According to mBEEF, tetragonal NPtSSc [P4/mmm] has a refractive index at 589 nm of 1.659, a refractive index at 193 nm of 1.815 and an optical constant k at λ = 193 nm of 1.508. According to PBEsol+DMFT, Mn5SeTe4 [I-4m2] (remark: not the ground state) has a calculated electronic band gap of 2.21 eV. Experiment gives In7Pd3 (Im-3m) a formation enthalpy of -430 kJ/mol (300 K, high-temperature direct drop calorimetry). At the PET-OMat-S (machine-learned potential) level, cubic In₇Pd₃ [Im3̄m] shows a ΔEf of -0.38 eV/atom. At the r²SCAN level, orthorhombic GeMgP₂ [Amm2] shows a mean density of states in a window of roughly ±0.4 eV centred on EF of 0.179 states/eV per atom and a total-energy difference E − E(ordered I4̄2d) of 130.1 meV per atom. According to rev-vdW-DF2, trigonal B₂CaF₈ [P3̄m1] has a lattice constant a of 5.638 Å, a D_calc of 2.602 g cm⁻³, an average nearest-neighbor distance ⟨dNN⟩ of 1.485 Å, a shortest B–neighbor distance in the first coordination shell of 1.374 Å and a largest B–ligand distance in the first coordination shell of 1.430 Å. At the PBEsol+DMFT level, Ba2FePbO6 [P4/mmm] shows a calculated electronic band gap of 0.00 eV. At the r2SCAN+D4 level, tetragonal I₅P [P4/nmm] (at 8 GPa) (remark: doubtful) shows a mean density of states in a window of roughly ±0.4 eV centred on EF of 0.489 states/eV per atom. At the r²SCAN level, ZrPd2Ga [P63/mmc] shows a D_calc of 9.085 g cm⁻³, an average nearest-neighbor distance ⟨dNN⟩ of 2.652 Å, a lattice constant a of 4.294 Å, a c-axis lattice parameter of 8.559 Å and an average Pd-site bond length (11 nearest neighbors) of 2.786 Å. According to LAK, trigonal Al₅Ga₃N₇Sb [P3m1] (remark: doubtful: it includes the strain energy of another functional's geometry) has a ΔEf of -0.98 eV/atom. According to HSE, monoclinic AgGa₄NiPt₂ [Pm] has a mean density of states in a window of roughly ±0.2 eV centred on EF of 0.226 states/eV per atom. According to rVV10, trigonal Al₃As₂Sb [P3̄m1] has a mean density of states in a window of roughly ±0.2 eV centred on EF of 0.363 states/eV per atom. At the GGA-PBEsol level, triclinic BaLi₂S₃SeSi [P1] (remark: doubtful: it relaxed to a cell whose proportions differ from the given one's by over 8%) shows a ΔEf of -1.37 eV/atom.